We ran LDA on the Ni-Au compound Ni3Au (Imm2) (biaxial ε_∥ = +0.5%, (010) plane) and found that its theoretical band gap is 0.0 eV.
When NiFe (P4mm) (-1% biaxial strain in the (001) plane) is calculated with PBE, the net magnetic moment is 1.6 μB per atom. In experiments on unstrained NiFe (alloy, Fm-3m), the saturation moment per atom is 1.64 μB (magnetic induction).
When α-PbO (P4/nmm) (-1.5% biaxial strain in the (001) plane, other dimensions held) is calculated with PBE+D3(BJ), the mean distance to the nearest neighbour is 2.323 Å, the shortest distance from Pb to its first shell of neighbours is 2.323 Å and the longest distance from Pb to its first shell of neighbours is 2.323 Å.
When AlBN2 (P3m1) (at 8 GPa) is calculated with PBE0@PBE, the theoretical band gap is 6.1 eV.